Calculated properties

Crystal	Symmetry	System	Method	Remark	Result	measured
Ga4AlP3Sb2	Cm, #8	neutral Ga self-interstitial (Ga_{i}), 30-atom cell	TASK	-	calculated widest DOS gap near the Fermi level E_F 1.341 eV; calculated occupied-unoccupied gap 0.000 eV	-
Zr3S2Se3Te	-	neutral Se on the Zr site (Se_{Zr}) (next to 1 S, 4 Se and 1 Te) in a sheet, 27-atom cell	HSE12	-	calculated widest DOS gap near the Fermi level E_F 1.136 eV; calculated occupied-unoccupied gap 1.136 eV	-
chalcopyrite MgSiAs2	I-42d, #122	Sb at the Mg position (Sb_{Mg}), 1 in 16	DFT (LDA)	-	calculated widest DOS gap near the Fermi level E_F 0.249 eV; calculated occupied-unoccupied gap 0.000 eV	undoped MgSiAs2 (I-42d): band gap 1.83 eV
ilmenite-type ZnSnO3	-	Au at the Zn position (Au_{Zn}), 1 in 8	hybrid DFT (HSE06)	doubtful	calculated widest DOS gap near the Fermi level E_F 1.773 eV	undoped ZnSnO3 (R-3): band gap 3.7 eV (powder, optical absorption)
TiI2O7	Cmc21, #36	N at the O position (N_{O}) (site 1 of 4), 1 in 28	DD-RSH-CAM	doubtful	calculated widest DOS gap near the Fermi level E_F 2.389 eV	-
AgAlS2	Pna21, #33	-	hybrid DFT (HSE06)	-	calculated widest DOS gap near the Fermi level E_F 3.315 eV; calculated occupied-unoccupied gap 3.315 eV	AgAlS2 (chalcopyrite, I-42d): band gap 3.13 eV
GaAl5PAs5	R3	neutral As vacancy (site 3 of 3), 24-atom cell	DD-RSH-CAM	doubtful: the moment doesn't fit the electron count, so bands are partly filled on this k-mesh	calculated widest DOS gap near the Fermi level E_F 1.103 eV; calculated occupied-unoccupied gap 0.000 eV; total magnetization of the cell 0.750 μB; largest local magnetic moment (spin contribution) 0.116 μB	-
Ga8Te5S3	P3m1	Sb substituting for S (site 2 of 3), 1 in 9	HSE06+D3(BJ)	-	calculated widest DOS gap near the Fermi level E_F 0.595 eV; calculated occupied-unoccupied gap 0.000 eV; largest local magnetic moment (spin contribution) 0.321 μB	-
MgLaCuP2	P3m1, #156	Sb at the Mg position (Sb_{Mg}), 1 in 6	revPBE0	-	calculated widest DOS gap near the Fermi level E_F 0.488 eV; calculated occupied-unoccupied gap 0.000 eV	-
LiNbO3-type ZnTiO3	R3c, #161	Pd at the Ti position (Pd_{Ti}), 1 in 8	vdW-DF2	-	calculated widest DOS gap near the Fermi level E_F 1.709 eV; calculated occupied-unoccupied gap 1.709 eV	undoped ZnTiO3 (R-3): band gap 3.06 eV
LiNbO3-type MgTiO3	R3c	Cu substituting for Mg, 1 in 8	DFT-PBEsol	-	calculated widest DOS gap near the Fermi level E_F 1.676 eV; calculated occupied-unoccupied gap 0.202 eV	undoped MgTiO3 (R-3): band gap 3.7 eV (298 K)
NaLiSn2Br6	R3, #146	neutral Br vacancy defect (Vac_{Br}) (site 2 of 2), 30-atom cell	GW (G0W0@r2SCAN)	doubtful	calculated widest DOS gap near the Fermi level E_F 1.512 eV	-
GaAl3PSb3	Amm2	-	hybrid DFT (HSE06)	-	calculated widest DOS gap near the Fermi level E_F 0.851 eV; calculated occupied-unoccupied gap 0.851 eV	-
ordered GeS0.25Se0.75	Pc, #7	Cl at the Se position (Cl_{Se}) (site 2 of 3), 1 in 12	DFT (r2SCAN)	-	calculated widest DOS gap near the Fermi level E_F 0.792 eV; calculated occupied-unoccupied gap 0.000 eV	GeS0.25Se0.75 (alloy, Pnma): band gap 1.27 eV (nanostructure, diffuse reflectance)
Mg2SiO4	Fd-3m	Sb substituting for Mg, 1 in 16	DFT (r2SCAN)	-	calculated widest DOS gap near the Fermi level E_F 1.616 eV; calculated occupied-unoccupied gap 1.256 eV	undoped Mg2SiO4 (forsterite, Pnma): band gap 8.4 eV (single crystal)
1T-HfS2	P-3m1	Cr substituting for Hf, 1 in 9	DFT (r2SCAN)	doubtful: the moment doesn't fit the electron count, so bands are partly filled on this k-mesh	calculated widest DOS gap near the Fermi level E_F 1.321 eV; calculated occupied-unoccupied gap 0.000 eV	undoped HfS2 (P-3m1): band gap 1.96 eV
Ba2VN3	Cmcm, #63	neutral N vacancy defect (Va_{N}) (5-fold site), 36-atom cell	hybrid DFT (HSE06)	-	calculated widest DOS gap near the Fermi level E_F 0.483 eV; calculated occupied-unoccupied gap 0.355 eV; total magnetization of the cell 1 μB; largest local magnetic moment (spin contribution) 0.274 μB	-
RbScTl2Cl6	R3	Zn substituting for Tl (site 1 of 2), 25% Zn	hybrid DFT (HSE06)	-	calculated widest DOS gap near the Fermi level E_F 2.261 eV; calculated occupied-unoccupied gap 0.982 eV; total magnetization of the cell 1 μB; largest local magnetic moment (spin contribution) 0.341 μB	-
Cu2ZnSnS4	Pmn21, #31	-	HISS+SOC	doubtful	calculated widest DOS gap near the Fermi level E_F 1.722 eV	-
TiVO4	Pca21, #29	Cr at the vanadium position (Cr_{V}), 25% Cr	HISS	doubtful: the cells may differ in a second way, such as a distortion that only some of them made, so their differences needn't come from the stated change	calculated widest DOS gap near the Fermi level E_F 3.241 eV; calculated occupied-unoccupied gap 3.241 eV	-
InAl5PAs5	P3m1, #156	neutral In vacancy defect (Vac_{In}), 48-atom cell	hybrid DFT (HSE06)	doubtful: the moment doesn't fit the electron count, so bands are partly filled on this k-mesh	calculated widest DOS gap near the Fermi level E_F 1.012 eV; calculated occupied-unoccupied gap 0.000 eV; total magnetization of the cell 1.5 μB; largest local magnetic moment (spin contribution) 0.335 μB	-
Rb2ZrClBr5	I4mm, #107	neutral Cl vacancy defect (Vac_{Cl}), 36-atom cell	DD-PBE0	-	calculated widest DOS gap near the Fermi level E_F 3.062 eV; total magnetization of the cell 1 μB; largest local magnetic moment (spin contribution) 0.677 μB	-
InGa3Al2As6	P1, #1	neutral Al vacancy defect (Vac_{Al}), 36-atom cell	r2SCAN+D3(BJ)	-	calculated widest DOS gap near the Fermi level E_F 1.229 eV; calculated occupied-unoccupied gap 0.000 eV	-
Pb3Sn3SeTe5	P2/m, #10	neutral Pb vacancy defect (Vac_{Pb}) (next to 2 Se and 4 Te), 24-atom cell	DFT (r2SCAN)	-	calculated widest DOS gap near the Fermi level E_F 0.377 eV; calculated occupied-unoccupied gap 0.000 eV	-